PBEsol+SOC gives Ni7Al (space group I4/mmm, No. 139) ((100) plane strained biaxially by -1.5%) a mean density of states in a window of roughly ±0.2 eV centred on E_F of 1.300 states/eV per atom, a maximum site-projected spin moment of 0.454 Bohr magnetons and a maximum absolute site-resolved orbital moment m_orb of 0.037 Bohr magnetons. r²SCANh gives ZnSiO3 (space group R3c, No. 161) a calculated lowest direct bandgap of 5.618 eV. OFR2 gives YIr2Ga2 (space group I4/mmm, No. 139) a mean density of states in a window of roughly ±0.2 eV centred on E_F of 0.441 states/eV per atom. DFT (LDA) predicts that PtCu3 (space group Pm-3m) has a ΔE_f of -0.12 eV/atom. When it is measured, the formation enthalpy is -43.19 kJ/mol (powder, direct synthesis calorimetry). PET-OMAD-S (machine-learned potential) gives K2SCl4IBr (space group I4, No. 79) a volume of 28.0 Å³ per atom. DFT (r2SCAN) predicts that La2Ni2O3N (space group Fmmm, No. 69) has a ΔE_f of -2.02 eV/atom. PET-MAD-S 1.6 (machine-learned potential) predicts that In3Al3P2Sb4 (space group P3m1, No. 156) has an incompressibility of 53 GPa. optB88-vdW gives GeSH2 (space group Cm, No. 8) a volume of 19.7 Å³ per atom. BLYP gives YTlPbI6 (space group P312, No. 149) an average electron effective mass of 2.86 m_e. hybrid DFT (HSE06) gives Ca4N2ClI (space group R-3m) (-1.2% biaxial strain in the (11-20) plane) a lowest zone-centre optic mode frequency (negative when imaginary) of 65.23 1/cm. DFT-PBEsol gives ordered In0.5Ga0.5Y2Sb3 (space group Cm, No. 8) (remark: without LO-TO splitting) a highest Γ-point phonon frequency of 190 1/cm. hybrid DFT (HSE06) predicts that TiOs2Si (space group Fm-3m, No. 225) has a ΔE_f of -0.85 eV/atom. vdW-DF3-opt2 gives RhAlI6 (space group C2, No. 5) an average electron effective mass of 0.96 m_e. DFT (r2SCAN) gives RbAgGaF5 (space group Pmmm) a volume of 16.5 Å³ per atom. DFT-PBEsol gives Al4AsSe3 (space group I4/mmm, No. 139) an incompressibility of 77 GPa. DFT-PBEsol gives NaLaAuSb (space group F-43m, No. 216) (same cell size and shape as NaLaAuBi) a calculated lowest direct bandgap of 0.445 eV. DFT (LDA) predicts that thortveitite (Sc2Si2O7) (space group C2/m, No. 12) ((100) plane strained biaxially by -3%) has a volume of 10.8 Å³ per atom. As measured, unstrained Sc2Si2O7 (C2/m) has a volume of 11.47 Å³/atom (diffraction). DFT-PBEsol predicts that CaMgC4 (space group Cmmm, No. 65) has a highest Gamma-point phonon wavenumber of the calculated cell of 1948 1/cm. PET-OMat-S (machine-learned potential) gives Be2SnSiAs4 (space group I-4) a volume of 21.0 Å³ per atom. DFT-PBEsol gives Zn2SiO4 (space group Cmmm) a ΔE_f of -1.93 eV/atom. Experiment gives Zn2SiO4 (willemite, R-3) a formation enthalpy of -1644 kJ/mol (298 K). HISS gives ordered BaZn0.75Cd0.25Sn (space group Imm2, No. 44) a mean density of states in a window of roughly ±0.4 eV centred on E_F of 0.186 states/eV per atom. BEEF-vdW predicts that BaIr (space group R-3m, No. 166) has a volume of 38.4 Å³ per atom. r²SCAN+D3(BJ) predicts that NaLiCdO2 (space group C2/m, No. 12) (remark: doubtful) has a directionally averaged hole effective mass (harmonic mean) of 0.940 m_e. DFT (LDA) gives Ni4AuCuSn2 (space group Amm2, No. 38) a volume of 13.3 Å³ per atom.